DFT results

AsH₄Br [P4/nmm, No. 129] (in the unit cell of PH₄Br) was studied in DFT-LDA, where its hole effective mass mh* harmonically averaged over directions equals 1.469 mₑ.
Within SevenNet-l3i5 (machine-learned potential), MgHf₄C₂As [P-6m2, No. 187] (ε_[0001] = -0.8%, uniaxial) is found to have a V/N of 17.2 Å³/atom.
MnSrNa₂P₂O₈ [P-3m1, No. 164] (in the unit cell of Na₂BaMnP₂O₈) was studied in hybrid DFT (HSE06), where its mean nearest-neighbour distance equals 1.769 angstrom and its ⟨d⟩ from the Sr site to its 6 NNs equals 2.709 angstrom.
thortveitite-type indium germanate [C2/m, No. 12] (+3% [001]/[010] shear strain) was studied in r2SCAN+D3(BJ), where its energy difference ΔE with respect to the unstrained lattice equals 2.359 meV/atom and its τ_shear equals 1.948 GPa.
Within DFT (r2SCAN), MnRuP [P-62m] (remark: not the ground state) is found to have a crystallographic density Dx of 7.750 g/cm3, a mean nearest-neighbour distance of 2.428 angstrom, a lattice parameter along the a axis of 6.295 angstrom, a lattice parameter c of 3.502 angstrom and a ⟨d⟩ from the Ru site to its 4 NNs of 2.380 angstrom. In experiments on it, a = 6.257, c = 3.523 Å (hexagonal Fe2P-type, 300 K, synchrotron powder XRD).
CrCs₂ClBr₅ [I4mm, No. 107] (magnetic moments reversed on every other (110) plane) was studied in AM05, where its calculated band-gap energy equals 0.00 eV.
Pb₇CdTe₈ [R3m, No. 160] (in the unit cell of CdHg₇Te₈) was studied in DFT (PBEsol), where its electronic density of states near the Fermi level (within about 0.4 eV) equals 0.308 states/eV per atom.
Within SevenNet-0 (machine-learned potential), GeMnSe₄ [C2/m, No. 12] (remark: doubtful: it includes the strain energy of another functional's geometry) is found to have a ΔHf of -0.27 eV atom⁻¹.
GaMo₃C₂ [P6₃/mmc, No. 194] (in the unit cell of V₃GaC₂) was studied in DFT-LDA, where its electronic density of states near the Fermi level (within about 0.4 eV) equals 0.653 states/eV per atom.
Within hybrid DFT (HSE06), zircon-type ZrSiO₄ is found to have a lattice parameter along the a axis of 6.616 angstrom, a lattice parameter c of 5.973 angstrom, a crystallographic density Dx of 4.657 g/cm3, a mean nearest-neighbour distance of 1.708 angstrom, a minimum first-shell coordination distance d_min of O of 1.623 angstrom and a longest O–neighbour distance in the first coordination sphere of 1.623 angstrom. When it is measured, a = 6.61, c = 6 Å (zircon) and the density is 4.7 g/cm³ (zircon, mineral).
CoPt₃Ge₄ [Pm, No. 6] was studied in OFR2, where its electronic density of states near the Fermi level (within about 0.2 eV) equals 0.340 states/eV per atom.
MoLiPO [Pmma, No. 51] (-2.4% biaxial strain parallel to (100)) was studied in DFT (r2SCAN), where its lattice parameter along the a axis equals 5.926 angstrom, its unit-cell parameter b equals 3.031 angstrom, its lattice parameter c equals 6.133 angstrom, its crystallographic density Dx equals 4.519 g/cm3, its mean nearest-neighbour distance equals 2.026 angstrom and its minimum first-shell coordination distance d_min of P equals 2.452 angstrom.
Within DFT (PBEsol), Pt3AuPd2Cu6 [I4mm] (+3% biaxial strain in the (100) plane) is found to have a V/N of 13.6 Å³/atom.
WGe2 [P6222] was studied in MS1, where its electronic density of states near the Fermi level (within about 0.2 eV) equals 0.243 states/eV per atom.
Al₃In₂Sc₂N₇ [Cm, No. 8] (ε_[010] = -2.4%, uniaxial) was studied in DFT (r2SCAN), where its hole effective mass mh* harmonically averaged over directions equals 1.160 mₑ, its energy difference ΔE with respect to the unstrained lattice equals 5.171 meV/atom and its longitudinal stress in uniaxial tension (+) or compression (−) equals -6.526 GPa.
C₂H₆S₆ [P2₁/c, No. 14] was studied in rVV10, where its V/N equals 16.2 Å³/atom.
KMnF3 [I4/mcm] (-1.5% uniaxial strain along [001]) was studied in hybrid DFT (HSE06) (remark: not the ground state), where its highest spin moment of any atom equals 4.650 μ_B. Measurements on KMnF3 (Pnma) find an ordered moment of 4.8 μB (for Mn, give or take 0.2, at 10 K, by neutron diffraction, on a powder).
Within WC, hexagonal close-packed zinc is found to have a V/N of 14.2 Å³/atom. When it is measured, the volume is 15.21 Å³/atom (diffraction).
Al₄InPSb₄ [I-4, No. 82] was studied in evGW0@r2SCAN, where its calculated band-gap energy equals 1.79 eV.
InFeMn₂N [P4/mmm, No. 123] was studied in SevenNet-l3i5 (machine-learned potential) (remark: without LO-TO splitting), where its ω_max(Γ) equals 563 cm-1.
Within SevenNet-0 (machine-learned potential), Zn₂UGe₂ [I4/mmm, No. 139] is found to have a softest optical mode frequency at q = 0 (negative if unstable) of 36.88 cm-1.
IGZO [R3m, No. 160] was studied in BLYP, where its hole effective mass mh* harmonically averaged over directions equals 0.956 mₑ.
BiAgRb₂F₆ [Fm-3m, No. 225] (in the unit cell of Rb₂AgYF₆) was studied in DFT (r2SCAN), where its threshold energy for strong absorption (10 per micrometer) equals 3.511 eV, its 589 nm reflectivity equals 7.348 %, its refractive index at a wavelength of 589 nm equals 1.744, its 589 nm extinction coefficient equals 0.000, its refractive index at a wavelength of 193 nm equals 1.562 and its 193 nm extinction coefficient equals 0.136.
Ru₂La₂MgLiSi₄ [C222, No. 21] (-1.5% biaxial strain parallel to (001)) was studied in DFT (PBEsol), where its electronic density of states near the Fermi level (within about 0.2 eV) equals 0.721 states/eV per atom, its energy difference ΔE with respect to the unstrained lattice equals 5.029 meV/atom and its ⟨σ∥⟩ (tension positive) equals -3.013 GPa.
Within hybrid DFT (HSE06), Pt₄TaBa₂Si₃ [P-4m2, No. 115] is found to have a calculated band-gap energy of 0.00 eV.
wurtzite-stannite copper zinc germanium selenide was studied in SOGGA11-X, where its calculated lowest direct band-gap energy E_dir equals 2.798 eV and its median photon energy of the optical transitions equals 7.451 eV. Experimentally, Cu2ZnGeSe4 (I-4) has a band gap of 1.38 eV (powder, diffuse reflectance).
Within r2SCAN+rVV10, Sn₂NbS₆ [C2/m, No. 12] (ε_[001] = +1.5%, uniaxial) is found to have an electronic density of states near the Fermi level (within about 0.2 eV) of 0.197 states/eV per atom.
tetragonal zircon BVO (+2.4% biaxial strain parallel to (001)) was studied in DFT (r2SCAN), where its lattice parameter along the a axis equals 7.485 angstrom, its lattice parameter c equals 6.365 angstrom, its crystallographic density Dx equals 6.034 g/cm3, its mean nearest-neighbour distance equals 1.845 angstrom, its minimum first-shell coordination distance d_min of Bi equals 2.457 angstrom and its longest Bi–neighbour distance in the first coordination sphere equals 2.487 angstrom. As measured, unstrained BiVO4 (dreyerite, I41/amd) has a density of 6.25 g/cm³ (X-ray). As measured, unstrained BiVO4 (dreyerite, zircon type, I41/amd) has a = 7.303, c = 6.458 Å.
AlNbHf₂ [Cmcm, No. 63] was studied in DFT (r2SCAN), where its ΔHf equals -0.25 eV atom⁻¹.
Ta₂TiNb₂C₅ [R3m, No. 160] was studied in DFT (r2SCAN), where its V/N equals 11.0 Å³/atom.
GaZnAgSe₃ [Cm, No. 8] (ε_[010] = +0.5%, uniaxial) was studied in hybrid DFT (HSE06), where its lattice parameter along the a axis equals 13.61 angstrom, its unit-cell parameter b equals 4.048 angstrom, its lattice parameter c equals 5.934 angstrom, its crystallographic density Dx equals 5.412 g/cm3, its mean nearest-neighbour distance equals 2.452 angstrom and its minimum first-shell coordination distance d_min of Se equals 2.364 angstrom.
Within DFT (PBEsol), Ba2CuCd4Al3 [P-4m2] (remark: without LO-TO splitting) is found to have an ω_max(Γ) of 248 cm-1.